Q: What does PBE0+SOC give for ZnSnO3 [Amm2, no. 38] (with the lattice vectors of ZnGeO3) (remark: without LO-TO splitting)?
A: The highest Γ-point phonon frequency is 880 cm⁻¹.

Q: What does PBEsol give for Cu2GeSSe2 [Cmc21] (+2.4% biaxial strain in the (010) plane) (remark: without LO-TO splitting)?
A: The highest Γ-point phonon frequency is 313 cm⁻¹.

Task: estimate the r2SCAN result for D022 WNi3 (at 5 gigapascals) (remark: without LO-TO splitting).
Answer: highest Γ-point phonon frequency 278 cm⁻¹

Q: What does PBEsol give for ScPd2Zn3 [P6/mmm] (remark: without LO-TO splitting)?
A: The highest Γ-point phonon frequency is 293 cm⁻¹.

Task: estimate the PBEsol result for CdTe [R3m, no. 160] (remark: without LO-TO splitting).
Answer: highest Γ-point phonon frequency 160 cm⁻¹
In experiments on CdTe (F-43m), the highest zone-centre phonon is 141 cm⁻¹ (Raman scattering).

Q: What does PBEsol give for Mg2IrCuN2 [Pmmm, no. 47] (remark: without LO-TO splitting)?
A: The highest Γ-point phonon frequency is 1059 cm⁻¹.

Q: What does PET-OMat-S (machine-learned potential) give for CGeSi3 [R3m, no. 160] (remark: without LO-TO splitting)?
A: The highest Γ-point phonon frequency is 752 cm⁻¹.

Q: What does r2SCAN give for ZnWO4 [P2/c] (-1% uniaxial strain along [010]) (remark: without LO-TO splitting)?
A: The highest Γ-point phonon frequency is 903 cm⁻¹.
In the lab, unstrained ZnWO4 (wolframite, P2/c) shows a highest zone-centre phonon of 906.9 cm⁻¹ (highest Raman-active mode (Ag); infrared modes not listed, Raman spectroscopy).

Task: estimate the HSE06 result for B19′ NiTi (uniaxial strain ∥ [100]: +2%, transverse dimensions constant) (remark: without LO-TO splitting).
Answer: highest Γ-point phonon frequency 252 cm⁻¹

Task: estimate the r2SCAN result for Sb3Se2 [R-3m, no. 166] (remark: without LO-TO splitting).
Answer: highest Γ-point phonon frequency 186 cm⁻¹

Q: What does PBEsol give for Ni2PtAg3Bi6 [R-3] (+1% biaxial strain in the (0001) plane) (remark: without LO-TO splitting)?
A: The highest Γ-point phonon frequency is 182 cm⁻¹.

Q: What does r2SCAN give for Ti2RhPtSi2 [P-6m2, no. 187] (remark: without LO-TO splitting)?
A: The highest Γ-point phonon frequency is 350 cm⁻¹.

Task: estimate the PET-OMat-S (machine-learned potential) result for ScPt6Al [P4/mmm, no. 123] (remark: without LO-TO splitting).
Answer: highest Γ-point phonon frequency 259 cm⁻¹

Q: What does BEEF-vdW give for HfCo2Ga [Fm-3m, no. 225] (remark: without LO-TO splitting)?
A: The highest Γ-point phonon frequency is 210 cm⁻¹.

Task: estimate the PBEsol result for MnFeInGa [Pmmm, no. 47] (-1% (010) biaxial strain) (remark: without LO-TO splitting).
Answer: highest Γ-point phonon frequency 252 cm⁻¹

Task: estimate the rVV10 result for ordered WSe1.5Te0.5 [P3m1, no. 156] (remark: without LO-TO splitting).
Answer: highest Γ-point phonon frequency 283 cm⁻¹

Task: estimate the PBEsol result for Mo2Ti3Mn [R-3m, no. 166] (with the lattice vectors of Ta2Ti3Mn) (remark: without LO-TO splitting).
Answer: highest Γ-point phonon frequency 398 cm⁻¹

Task: estimate the vdW-DF result for V2CrFe [Fm-3m, no. 225] (remark: without LO-TO splitting).
Answer: highest Γ-point phonon frequency 283 cm⁻¹

Task: estimate the SG4 result for CaPdAl6 [P4/mmm, no. 123] (-1.6% (001) biaxial strain) (remark: without LO-TO splitting).
Answer: highest Γ-point phonon frequency 404 cm⁻¹

Task: estimate the rigid-ion Morse (force field) result for brookite TiO2 [Pbca] (remark: without LO-TO splitting).
Answer: highest Γ-point phonon frequency 863 cm⁻¹
Measurements on TiO2 (rutile, P42/mnm) find a highest zone-centre phonon of 826 cm⁻¹ (B2g, highest Raman-active mode).

Task: estimate the MACE-MPA-0+D3(BJ) (machine-learned potential) result for MgCd2Zn3Te6 [Cm, no. 8] (remark: without LO-TO splitting).
Answer: highest Γ-point phonon frequency 258 cm⁻¹

Q: What does HSE06+D3 give for N [C2221] (at 1 GPa) (remark: without LO-TO splitting)?
A: The highest Γ-point phonon frequency is 2557 cm⁻¹.
As measured, N2 (Pa-3) at ambient pressure has a highest zone-centre phonon of 2328 cm⁻¹ (Raman).

Q: What does PBEsol give for ordered La2In2Se0.5S0.5 [C2/m, no. 12] (remark: without LO-TO splitting)?
A: The highest Γ-point phonon frequency is 211 cm⁻¹.

Q: What does PBEsol give for GaAl6BN8 [P-4m2, no. 115] (+2% (001) biaxial strain) (remark: without LO-TO splitting)?
A: The highest Γ-point phonon frequency is 807 cm⁻¹.

Task: estimate the SG4 result for Ba2AsI [R-3m, no. 166] (remark: without LO-TO splitting).
Answer: highest Γ-point phonon frequency 135 cm⁻¹

Task: estimate the PBEsol result for NaSrP [R-3m] (remark: without LO-TO splitting).
Answer: highest Γ-point phonon frequency 260 cm⁻¹

Q: What does r2SCAN give for Rh3Ag2Sb [P-3m1, no. 164] (remark: without LO-TO splitting)?
A: The highest Γ-point phonon frequency is 210 cm⁻¹.

Task: estimate the r2SCAN result for TiPd7 [Fm-3m, no. 225] (remark: without LO-TO splitting).
Answer: highest Γ-point phonon frequency 235 cm⁻¹

Q: What does HSE06 give for GeSi5C5Sn [P3m1, no. 156] (remark: without LO-TO splitting)?
A: The highest Γ-point phonon frequency is 892 cm⁻¹.

Task: estimate the GFN1-xTB (tight binding) result for ordered InAs0.8Sb0.2 [R3m, no. 160] (remark: without LO-TO splitting).
Answer: highest Γ-point phonon frequency 233 cm⁻¹

Task: estimate the r2SCAN result for ThTeF2 [Pmmn, no. 59] (under uniaxial strain of -1.6% in the [001] direction) (remark: without LO-TO splitting).
Answer: highest Γ-point phonon frequency 386 cm⁻¹

Q: What does PET-OMat-S+D3(BJ) (machine-learned potential) give for ZnTeO4 [P2/c, no. 13] (at 12 gigapascals) (remark: without LO-TO splitting)?
A: The highest Γ-point phonon frequency is 811 cm⁻¹.